Calculated properties

LaCo2B2 (space group I4/mmm), at 12 GPa
functional: r2SCAN meta-GGA
lattice parameter a: 3.516 Å
c-axis length: 9.910 Å
mass density: 7.547 g/cm3
average nearest-neighbor distance: 2.156 Å
shortest center-to-vertex distance in the Co coordination polyhedron: 1.952 Å
d<sub>max</sub> from Co to its first coordination shell: 1.952 Å
lab value: LaCo2B2 (I4/mmm) at ambient pressure: a = 3.616, c = 10.215 Å (powder, X-ray diffraction)

GaMnInF<sub>6</sub> (space group P312), +3% biaxial strain in the (0001) plane
functional: HSE06 hybrid DFT
lattice parameter a: 5.626 Å
mass density: 3.719 g/cm3
d<sub>max</sub> from F to its first coordination shell: 2.164 Å

SrSnAs (space group P21/m)
functional: DFT (PBEsol)
lattice parameter a: 4.276 Å
cell parameter along the b axis: 4.187 Å
c-axis length: 9.685 Å
mass density: 5.522 g/cm3
average nearest-neighbor distance: 2.926 Å
mean nearest-neighbour (NN) distance of arsenic for a coordination number of 2: 2.532 Å

ordered Sn<sub>0.5</sub>Ge<sub>0.5</sub> (space group R-3m), -1% biaxial strain in the (0001) plane
functional: r2SCAN meta-GGA
lattice parameter a: 4.291 Å
c-axis length: 21.61 Å
mass density: 5.532 g/cm3
average nearest-neighbor distance: 2.615 Å
shortest center-to-vertex distance in the Sn coordination polyhedron: 2.648 Å
d<sub>max</sub> from Sn to its first coordination shell: 2.744 Å

tetragonal GeO<sub>2</sub>, +1% biaxial strain in the (110) plane
functional: r2SCAN meta-GGA
lattice parameter a: 4.429 Å
c-axis length: 2.907 Å
mass density: 6.095 g/cm3
average nearest-neighbor distance: 1.893 Å
shortest center-to-vertex distance in the Ge coordination polyhedron: 1.888 Å
d<sub>max</sub> from Ge to its first coordination shell: 1.931 Å
lab value: unstrained GeO2 (rutile, P42/mnm): a = 4.39, c = 2.86 Å; unstrained GeO2 (tetragonal, P42/mnm): density = 6.239 g/cm³ (298 K)

InGaAlP3 (space group P3m1)
functional: r2SCAN meta-GGA
lattice parameter a: 3.961 Å
c-axis length: 9.751 Å
mass density: 3.816 g/cm3
average nearest-neighbor distance: 2.390 Å
shortest center-to-vertex distance in the In coordination polyhedron: 2.490 Å
d<sub>max</sub> from In to its first coordination shell: 2.547 Å

ordered Cd<sub>0.5</sub>Mg<sub>0.5</sub>S (space group Pmn2<sub>1</sub>)
functional: r2SCAN meta-GGA
lattice parameter a: 4.080 Å
cell parameter along the b axis: 8.154 Å
c-axis length: 5.764 Å
mass density: 3.478 g/cm3
average nearest-neighbor distance: 2.471 Å
shortest center-to-vertex distance in the S coordination polyhedron: 2.445 Å

ZnCaGe (space group Cmcm)
functional: r2SCAN meta-GGA
lattice parameter a: 4.255 Å
cell parameter along the b axis: 7.371 Å
c-axis length: 8.270 Å
mass density: 4.560 g/cm3
average nearest-neighbor distance: 2.708 Å
mean nearest-neighbour (NN) distance of germanium for a coordination number of 3: 2.457 Å

Be<sub>5</sub>MgS<sub>2</sub>Te<sub>4</sub> (space group P3m1), +1.5% uniaxial strain along [0001]
functional: HSE06 hybrid DFT
lattice parameter a: 3.877 Å
c-axis length: 19.66 Å
mass density: 4.177 g/cm3
average nearest-neighbor distance: 2.318 Å
shortest center-to-vertex distance in the Te coordination polyhedron: 2.401 Å
d<sub>max</sub> from Te to its first coordination shell: 2.655 Å

Ta<sub>2</sub>ZrHfGe<sub>2</sub> (space group I4mm), +0.5% uniaxial strain along [110]
functional: r2SCAN meta-GGA
lattice parameter a: 3.873 Å
c-axis length: 14.79 Å
mass density: 11.63 g/cm3
average nearest-neighbor distance: 2.769 Å
shortest center-to-vertex distance in the Ge coordination polyhedron: 2.776 Å
d<sub>max</sub> from Ge to its first coordination shell: 2.814 Å

PbGeTe4 (space group I422), +0.5% biaxial strain in the (001) plane
functional: r2SCAN meta-GGA
lattice parameter a: 6.953 Å
c-axis length: 7.817 Å
mass density: 6.945 g/cm3
average nearest-neighbor distance: 2.961 Å
shortest center-to-vertex distance in the Te coordination polyhedron: 2.783 Å
d<sub>max</sub> from Te to its first coordination shell: 2.783 Å

perovskite KZnF3 (space group Pm-3m), at 15 GPa
functional: HSE06 hybrid DFT
lattice parameter a: 3.893 Å
mass density: 4.544 g/cm3
average nearest-neighbor distance: 2.108 Å
shortest center-to-vertex distance in the K coordination polyhedron: 2.753 Å
d<sub>max</sub> from K to its first coordination shell: 2.753 Å
relative volume change: -13.07 %
lab value: KZnF3 (cubic perovskite, Pm-3m) at ambient pressure: density = 4.024 g/cm³ (295 K, X-ray density); KZnF3 (perovskite, Pm-3m) at ambient pressure: a = 4.06 Å (cubic perovskite cell)

Mg4CuZn (space group I422)
functional: r2SCAN meta-GGA
lattice parameter a: 6.535 Å
c-axis length: 5.208 Å
mass density: 3.377 g/cm3
average nearest-neighbor distance: 2.710 Å
mean nearest-neighbour (NN) distance of zinc for a coordination number of 10: 2.732 Å

IrCu4Al5 (space group P4/m)
functional: r2SCAN meta-GGA
lattice parameter a: 6.601 Å
c-axis length: 2.985 Å
mass density: 7.422 g/cm3
average nearest-neighbor distance: 2.549 Å

In<sub>2</sub>CdSiO<sub>6</sub> (space group R3)
functional: HSE06 hybrid DFT
lattice parameter a: 5.295 Å
c-axis length: 14.10 Å
mass density: 6.783 g/cm3
average nearest-neighbor distance: 1.910 Å
mean nearest-neighbour (NN) distance of indium for a coordination number of 6: 2.179 Å

GaNiO<sub>3</sub> (space group P6<sub>3</sub>/mmc), +0.5% biaxial strain in the (11-20) plane
functional: DFT (PBEsol)
lattice parameter a: 3.140 Å
c-axis length: 11.65 Å
mass density: 5.921 g/cm3
average nearest-neighbor distance: 1.924 Å
shortest center-to-vertex distance in the O coordination polyhedron: 1.808 Å
d<sub>max</sub> from O to its first coordination shell: 2.035 Å

In<sub>2</sub>Au<sub>5</sub>Ag (space group I4/mmm)
functional: r2SCAN meta-GGA
remark: doubtful: the k-mesh, or the interpolation on it, may be too coarse
lattice parameter a: 6.140 Å
c-axis length: 7.818 Å

ZnBeGe<sub>2</sub>N<sub>4</sub> (space group I-4), at 4.5 GPa
functional: r2SCAN meta-GGA
lattice parameter a: 4.318 Å
c-axis length: 8.593 Å
mass density: 5.714 g/cm3
average nearest-neighbor distance: 1.826 Å
shortest center-to-vertex distance in the Be coordination polyhedron: 1.783 Å
d<sub>max</sub> from Be to its first coordination shell: 1.783 Å

LiKS (space group P-6m2)
functional: r2SCAN meta-GGA
lattice parameter a: 4.145 Å
c-axis length: 4.620 Å
mass density: 1.887 g/cm3
average nearest-neighbor distance: 2.704 Å

3R-NbSe<sub>2</sub> (space group R3m)
functional: r2SCAN+D3(BJ)
lattice parameter a: 3.459 Å
c-axis length: 19.15 Å
mass density: 6.298 g/cm3
average nearest-neighbor distance: 2.597 Å
shortest center-to-vertex distance in the Nb coordination polyhedron: 2.595 Å
d<sub>max</sub> from Nb to its first coordination shell: 2.600 Å
lab value: a = 3.45 Å (3R); NbSe2 (P63/mmc): density = 6.3 g/cm³

NH<sub>4</sub>At (space group Imm2), +2% biaxial strain in the (001) plane
functional: r2SCAN meta-GGA
lattice parameter a: 5.498 Å
cell parameter along the b axis: 7.575 Å
mass density: 3.581 g/cm3
average nearest-neighbor distance: 1.298 Å
shortest center-to-vertex distance in the At coordination polyhedron: 2.650 Å
d<sub>max</sub> from At to its first coordination shell: 2.983 Å

TlAuBr<sub>4</sub> (space group C2/m)
functional: r2SCAN+rVV10
lattice parameter a: 7.725 Å
cell parameter along the b axis: 12.86 Å
c-axis length: 4.158 Å
mass density: 6.158 g/cm3
average nearest-neighbor distance: 2.606 Å
angle between the a and c axes of the conventional cell: 109.7 deg

Hf2SnSSe5 (space group P3m1)
functional: r2SCAN+D3(BJ)
lattice parameter a: 3.754 Å
c-axis length: 18.54 Å
mass density: 6.624 g/cm3
average nearest-neighbor distance: 2.652 Å
shortest center-to-vertex distance in the Sn coordination polyhedron: 2.691 Å
d<sub>max</sub> from Sn to its first coordination shell: 2.691 Å

ThO<sub>2</sub> (space group Fm-3m), at 12 GPa
functional: r2SCAN meta-GGA
lattice parameter a: 5.504 Å
mass density: 10.52 g/cm3
average nearest-neighbor distance: 2.383 Å
shortest center-to-vertex distance in the Th coordination polyhedron: 2.383 Å
d<sub>max</sub> from Th to its first coordination shell: 2.383 Å
relative volume change: -5.201 %
lab value: ThO2 (fluorite, Fm-3m) at ambient pressure: a = 5.6 Å (298 K); ThO2 (thorianite, cubic, Fm-3m) at ambient pressure: density = 9.86 g/cm³